Rb₄PuO₄ (C2/m) by r2SCAN+rVV10 → mean atomic volume 27.7 Å3/atom
LiH₂C₅O₄ (P1̄) by DFT-r2SCAN → mean atomic volume 10.5 Å3/atom; vs lab value: volume 10.37 Å³/atom (150 K, diffraction)
Y₆CoAs₂ (Imm2) by DFT-r2SCAN → mean atomic volume 24.8 Å3/atom
Pd2IrTe6 (C2/m) by r2SCAN+rVV10 → mean atomic volume 26.8 Å3/atom
SrMg14MnO16 (Pmmm) by r2SCAN+U → mean atomic volume 10.1 Å3/atom
Y₂Pd₆B (R3̄m) by DFT-r2SCAN → mean atomic volume 16.2 Å3/atom
V₁₂NiSi₃ (Pmmm) by DFT-r2SCAN → mean atomic volume 12.7 Å3/atom
NbCo₂Ni (P4/mmm) by DFT-r2SCAN → mean atomic volume 11.9 Å3/atom